Simulation summary

## YbNiInGa (001) [Pnma]
RPBE results
adsorption energy of H by RPBE: -0.10 eV

## ZrC$_8$ [P6/mmm]
r2SCAN results
density: 3.57 g/cm³
energy above competing phases: 389 meV/atom
cohesive energy: 7.23 eV/atom
states at Fermi level: 0.21 per eV per atom

## BaMoO$_3$ [P4/mmm]
r2SCAN+U results
lead of parallel spins over the best other order: -134 meV per magnetic atom

## LiCa$_3$YO$_5$ [C2]
HSE06 results
calculated band gap: 5.38 eV

## LiMg$_2$AlS$_4$ [Pmn2$_1$]
r2SCAN results
formation energy: -1.56 eV/atom

## Sc$_4$Ti$_3$N$_7$ [R-3]
r2SCAN results
density: 4.80 g/cm³
energy above competing phases: 3 meV/atom
cohesive energy: 6.62 eV/atom
states at Fermi level: 0.30 per eV per atom

## chalcopyrite In$_{0.5}$Al$_{0.5}$As [I-42d]
a search for surface states (r2SCAN+rVV10) results
remark: may differ on a face or cut of like energy
calculated semilocal surface band gap: 1.34 eV

## Mg6Ga2As2Se5 [R-3m]
r2SCAN+rVV10 results
volume: 20.5 Å³/atom

## SiN [P-3m1]
HSE06 results
volume: 14.2 Å³/atom

## Pt$_5$Ge$_2$ [C2/c]
r2SCAN results
bulk modulus: 193 GPa

## W$_5$Re$_2$C$_7$ [C2], neutral carbon vacancy (V$_{C}$)
r2SCAN results
change of the net moment by a vacancy: 0.00 μB

## TlCaPb$_2$SnV$_3$O$_{12}$ (100) [P-1]
r2SCAN results
remark: perhaps lowered by a distortion
surface energy: 0.30 J/m2

## HgScO$_2$ [C2/m]
HSE06 results
net magnetic moment: 0.00 μB/atom

## Zr3AsN3 [P63/mcm]
r2SCAN results
volume: 16.3 Å³/atom

## Ba$_2$PtH$_4$ [Pnma]
r2SCAN+rVV10 results
volume: 16.8 Å³/atom

## VSbO$_5$ [C2/c]
r2SCAN+U+rVV10 results
formation energy: -1.91 eV/atom

## Li2AgAsS4 [I-4], S vacancy
the study of a defect in DD-RSH-CAM (with r2SCAN+rVV10's lattice and size correction) results
defect's donor level by DD-RSH-CAM, below the conduction-band bottom: 2.65 eV
distance of the anion vacancy's deepest level from a band edge, by DD-RSH-CAM: 0.97 eV

## PdTi$_2$O$_6$ [P4$_2$/mnm]
r2SCAN+U results
formation energy: -2.36 eV/atom

## YbAgSn (0001) [P-6m2]
r2SCAN results
work function: 2.78 eV

## Li3Ba3Sm2ScO9 [C2/c]
G0W0@r2SCAN results
remark: 4f levels left out
calculated band gap by G0W0: 5.07 eV

## Na$_2$Si$_6$O$_{13}$ [P2$_1$/c]
HSE06 results
calculated least direct gap: 6.79 eV

## CuGaSi2O6 [C2/c]
r2SCAN results
formation energy: -2.33 eV/atom

## Cs$_2$ZnTiSe$_4$ [Fddd], elements: metals
r2SCAN+rVV10 results
energy of the cheapest swap of two unlike atoms: 1.09 eV

## Co$_2$NiGe$_3$ (221) [Cmmm]
r2SCAN results
work function: 4.83 eV

## Na$_6$Sn$_2$(BO$_3$)$_4$(SO$_4$) [Fd-3]
r2SCAN results
net magnetic moment: 0.00 μB/atom

## TiSi2N4 [R-3]
HSE06 results
calculated band gap: 3.25 eV

## RbPt$_3$In$_5$Ga (001) [Pmmn]
r2SCAN+rVV10 results
work function: 1.79 eV

## Ir2ZnB2 [I4/mmm, No. 139]
r2SCAN results
net magnetic moment: 0.00 μB/atom

## Fe$_7$Co$_4$Ga (20-1) [P-1]
r2SCAN results
work function: 4.86 eV

## CuAlSn$_2$As$_4$ (213) [I-42m]
r2SCAN results
surface energy: 0.82 J/m2

## MnFe$_3$SiTe$_2$Cl$_2$ [P3m1]
r2SCAN results
remark: the magnetic order is undecided
net magnetic moment: 0.20 μB/atom

## MgCuAs [F-43m]
r2SCAN results
volume: 16.9 Å³/atom
observed: MgCuAs (P4/nmm): volume = 16.31 Å³/atom (diffraction)